First-principles data

Crystal & Symmetry & System & Theory & Remark & Result & experiment \\
\hline
NbVMo & P3m1 & - & DFT (r2SCAN) & - & resistivity at 300 K 14 μΩ cm & - \\
hexagonal lanthanum sesquioxide & - & [1-100] axis strained uniaxially by +1.5% & DFT (r2SCAN) & - & calculated smallest direct gap 4.351 eV & La2O3 (C-form, Ia-3): optical gap = 5.6 eV (film, onset of strong absorption, UV absorption edge) \\
CsRb2TaSe4 & I-42m & - & DFT (r2SCAN) & without LO-TO splitting & highest zone-center phonon frequency 269 cm⁻¹ & - \\
BaSe3 & P-421m & at 1 GPa & mTASK & - & calculated smallest direct gap 2.025 eV & BaSe3 (P-421m) at ambient pressure: smallest direct gap = 1.7 eV (powder, optical absorption edge) \\
VTiCN & I4_1md & - & DFT (r2SCAN) & - & formation energy -1.2 eV per atom & - \\
zinc-blende indium monobismuthide & - & - & DFT (LDA) & - & density of states within about 0.4 eV of the Fermi level 0.118 states/eV per atom & - \\
calcium metatantalate (CaTa2O6) & P4/mmm & - & GAM & - & formation energy -2.5 eV per atom & - \\
Zn6SSe4Te & P3m1 & - & Stillinger-Weber (force field) & - & elastic constant C44 27.86 GPa; Poisson's ratio (Hill average) 0.317; longitudinal speed of sound in a polycrystal 4.921 km/s; transverse speed of sound in a polycrystal 2.545 km/s; elastic Debye temperature 296.5 K & - \\
Sr2PtAl2Ga & P-6m2 & - & hybrid DFT (HSE06) & - & calculated band gap 0.0 eV & - \\
Sn2Pb2S3Se & Pmmm & - & MS-PBEl & - & volume 27 Å³ per atom & - \\
Mg6S5Se & P-3m1 & - & DFT (r2SCAN) & - & lowest optical phonon at the zone centre (negative if imaginary) 70.14 cm⁻¹ & - \\
SrGeBr6 & Fm-3m & - & DFT (r2SCAN) & - & mean electron effective mass 0.35 electron masses & - \\
CuNiGe4 & R-3m & - & hybrid DFT (HSE06) & - & density of states within about 0.2 eV of the Fermi level 0.286 states/eV per atom; elastic constant C11 138.0 GPa; elastic constant C12 79.60 GPa; elastic constant C13 103.2 GPa; elastic constant C33 86.61 GPa; elastic constant C44 13.48 GPa & - \\
Ca2PtGaO6 & R-3 & - & DFT-PBEsol & - & formation energy -1.9 eV per atom & - \\
Mo2Ru3Ni & P-6m2 & - & SevenNet-l3i5 (machine-learned potential) & - & shear modulus (Hill average) 41.58 GPa; Young's modulus (Hill average) 117.5 GPa; elastic constant C11 287.1 GPa; elastic constant C12 213.2 GPa; elastic constant C13 161.6 GPa; elastic constant C33 381.3 GPa & - \\
In4NAs3 & Amm2 & - & DFT (r2SCAN) & - & volume 25 Å³ per atom & - \\
Ba2Ca2P2O & I4/mmm & cell parameters taken from Ba2Sr2P2O & DFT (r2SCAN) & - & calculated smallest direct gap 1.057 eV & - \\
MgPbSn2Te4 & P2/m & - & DFT (r2SCAN) & without LO-TO splitting & highest zone-center phonon frequency 162 cm⁻¹ & - \\
Cs2Al2As2S & C2/m & cell parameters taken from Cs2Al2P2S & hybrid DFT (HSE06) & - & calculated smallest direct gap 2.483 eV & - \\
Mg2Cd2SeTe3 & Fmm2 & - & evGW0@r2SCAN & - & calculated smallest direct gap 2.656 eV & - \\
SrMg3S4 & P4/mmm & - & DFT-PBEsol & - & lowest optical phonon at the zone centre (negative if imaginary) 69.45 cm⁻¹; mean electronic relative permittivity 5.569; long-wavelength refractive index (mean over directions) 2.360; birefringence (extraordinary less ordinary index) -0.029 & - \\
LiBaTlSb2 & I-4m2 & - & DFT-PBEsol & - & formation energy -0.6 eV per atom & - \\
ZnWF6 & P312 & - & DFT-PBEsol & doubtful: a missing or small moment may come from starting with too little spin, or none & lowest optical phonon at the zone centre (negative if imaginary) 112.2 cm⁻¹ & - \\
GaCl2Br & C2/m & at a pressure of 4.5 GPa & sX-LDA & - & calculated smallest direct gap 4.637 eV & - \\